DFT results

In the lab, NaClO3 (P213) shows a refractive index of 1.511 (at 718.8 nm, 298 K).
Task: estimate the r²SCAN0 result for cubic NaClO<sub>3</sub> (remark: of the electrons alone, at long wavelengths).
Answer: refractive index 1.49 and birefringence 0.000

Q: What does vdW-DF-cx give for BiCdO<sub>2</sub>Cl (space group P2<sub>1</sub>/m, monoclinic)?
A: The formation energy is -1.29 eV/atom.

Experiment gives Cd3P2 (Pn-3m) a volume of 22.25 Å³/atom (diffraction).
Q: What does revTPSS give for α-Cd<sub>3</sub>P<sub>2</sub> (space group P4<sub>2</sub>/nmc, tetragonal)?
A: The volume is 23.5 Å³/atom.

In the lab, LaS (Fm-3m) shows a volume of 25.08 Å³/atom (diffraction).
Q: What does vdW-DF-cx give for B1 LaS?
A: The volume is 24.6 Å³/atom.